At the HSE06@PBE level, the (001) facet of bismuth selenochloride (BiSeCl) (No. 62) (15.6 Å film) shows a calculated band-gap energy of 2.33 eV.
At the WC level, the InBP2 (11-20) surface (No. 160) (7.4 Å film) shows a calculated band-gap energy of 0.61 eV.
According to PBE0, the neutral Ga vacancy (VGa) (site 1 of 4) in ordered Sc0.125Ga0.5Al0.375N (No. 6) (32-atom cell) (remark: doubtful: the cell, or its vacuum, may be too small for this result) has a calculated width of the largest electronic gap close to E_F of 2.852 eV, a calculated E_gap (HOMO-LUMO) of 2.852 eV, a total spin magnetic moment of the cell of 1 μ_B and a maximum local spin moment of 0.584 μ_B.
According to DFT-PBE, the neutral As vacancy (VAs) in GaInNAs (No. 156) (36-atom cell) has an electronic DOS in a window of about ±0.4 eV centered on the Fermi energy of 0.094 states/eV per atom.
At the HSEsol level, InScO3 (No. 148) shows a calculated lowest direct band-gap energy E_dir of 4.942 eV.
According to PET-OMat-S (machine-learned potential), Sn2Cd2PbS5 (No. 139) has an average volume per atom of 23.9 Å³ per atom.
At the DFT-r2SCAN level, the (001) surface of W3Mo2 (C2/m) (10.0 Å film) shows an electronic DOS in a window of about ±0.2 eV centered on the Fermi energy of 0.621 states/eV per atom.
At the PET-OMat-S (machine-learned potential) level, Ge substituting for Hf in HfSnO4 (P-421m) (1 in 4) shows a ΔE_sub of 6.03 eV.
At the r²SCAN0 level, ordered BaSi0.75Ge0.25O3 (No. 1) (remark: doubtful: it includes the strain energy of another functional's geometry) shows a mixing energy relative to BaGeO3 and BaSiO3 in the P212121 structure of 2.281 meV/atom.
According to PBE0@PBE, the (110) surface of zinc-blende CdTe (F-43m) (14.0 Å film) has an ionisation energy of 6.11 eV. When the (110) surface of CdTe (F-43m) is measured, the ionisation energy is 5.8 eV ((110) face).
According to DFT-PBEsol, As substituting for P in MoP (P3m1) (under -0.8% of biaxial strain in the (0001) plane, 1 in 18) has an electronic DOS in a window of about ±0.4 eV centered on the Fermi energy of 0.387 states/eV per atom.
At the PBE+D4 level, a neutral single vacancy (VSe) in selenium (Se) (No. 152) (27-atom cell) (remark: doubtful: the moment doesn't fit the electron count, so bands are partly filled on this k-mesh) shows a total spin magnetic moment of the cell of 0.522 μ_B and a maximum local spin moment of 0.085 μ_B.
According to DFT-r2SCAN, substitutional Sb on the Se site (SbSe) in PtSe (No. 131) (1 in 16) has a ΔE_sub of 1.23 eV.
At the DFT-PBE level, the ZnPbSSe (10-10) surface (No. 186) (6.8 Å film) shows a surface energy per unit area of 0.09 J m-2.
According to DFT-PBEsol, a (100) film of W2Mo3 (about 13 Å thick ({211} on the underlying cubic axes)) has a lattice parameter a of 2.718 Å, a lattice parameter b of 4.442 Å, a mean distance to the closest neighbouring atom of 2.615 Å and a z_max − z_min of the atomic positions of 11.18 Å.
According to HSEsol, substitutional Br on the Se site (BrSe) (next to 6 Sb) in BiSb3Se3Te3 (No. 8) (1 in 9) has a calculated E_gap (HOMO-LUMO) of 0.000 eV.
According to DFT (LDA), the neutral O vacancy (VO) (site 1 of 2) in ordered Al1.5Ga0.5O3 (No. 146) (40-atom cell, from the pure elements) (remark: doubtful: it includes the strain energy of another functional's geometry) has an energy of formation of 7.14 eV.
At the DFT-PBEsol level, a two-dimensional crystal of SnSb2Te4 shows an electron affinity (EA) of 4.29 eV.
At the PET-OMat-S (machine-learned potential) level, the MnNbB2 (010) surface (No. 38) (9.6 Å film) shows a surface energy per unit area of 3.17 J m-2.
According to r²SCAN+rVV10, a two-dimensional crystal of WNbS4 (No. 8) (2 layers) has a calculated band-gap energy of 0.00 eV.
At the DFT-PBEsol level, hafnium nitride (HfN) (No. 186) shows a heat of formation of -1.44 eV atom⁻¹. Experimentally, HfN (B1, Fm-3m) has a formation enthalpy of -88.2 kcal/mol, or -1.91 eV/atom (298 K).
According to DFT-PBEsol, the ordered W0.5Mo0.5 (100) surface (No. 65) (9.4 Å film) (remark: doubtful) has an electronic DOS in a window of about ±0.2 eV centered on the Fermi energy of 1.005 states/eV per atom.
According to SevenNet-l3i5 (machine-learned potential), ordered SrHf0.5Ti0.5O3 (No. 87) (remark: doubtful: the cell and its end members may not have kept one structure) has a mixing energy relative to SrTiO3 and SrHfO3 in the I4/mcm structure of 10.19 meV/atom.
According to DFT-PBE, neutral interstitial N (N_i) in Al8TaTi3 (No. 8) (24-atom cell) has an electronic DOS in a window of about ±0.4 eV centered on the Fermi energy of 0.464 states/eV per atom.
According to DFT-PBEsol, substitutional La on the Th site (LaTh) in ThSbTe (No. 129) (1 in 8) has an electronic DOS in a window of about ±0.4 eV centered on the Fermi energy of 0.480 states/eV per atom.
According to DFT-r2SCAN, ZnCd5Se3Te3 (No. 8) has a lattice parameter a of 16.50 Å, a lattice parameter b of 4.432 Å, a lattice parameter c of 10.53 Å, a theoretical density of 5.589 g/cm3, a mean distance to the closest neighbouring atom of 2.663 Å and a β (conventional cell) of 105.6 degrees.
At the DFT-PBE level, Hf6AgBi2 (P-62m) shows a lattice parameter a of 7.864 Å, a lattice parameter c of 3.787 Å, a theoretical density of 13.07 g/cm3, a mean distance to the closest neighbouring atom of 2.902 Å and an average nearest-neighbor distance around Ag (CN = 6) of 2.728 Å.
According to DFT-PBE, substitutional Ti on the Nb site (TiNb) in niobium diarsenide (NbAs2) (No. 139) (20% Ti) has an electronic DOS in a window of about ±0.4 eV centered on the Fermi energy of 0.504 states/eV per atom.
At the optB88-vdW level, the (11-20) surface of In2GaAs3 (P3m1) (6.3 Å film) shows a calculated lowest direct band-gap energy E_dir of 0.800 eV.
At the DFT-PBEsol level, substitutional As on the Ge site (AsGe) (next to 2 Ge and 2 Si) in ordered Si0.5Ge0.5 (No. 119) (under -0.8% of biaxial strain in the (001) plane, 1 in 15) shows a ΔE_sub of 0.48 eV.
According to DFT (LDA), the (110) facet of copper (Cu) (5.0 Å film) has a WF of 4.51 eV. As measured, the (110) surface of Cu (Fm-3m) has a work function of 4.48 eV (fcc, single crystal, (110) face, photoemission).
According to PBE+D3(BJ), the (110) facet of aluminum arsenide (AlAs) (16.2 Å film) has an electron affinity (EA) of 4.34 eV. In experiments on AlAs (F-43m), the electron affinity is 3.5 eV (approximate value).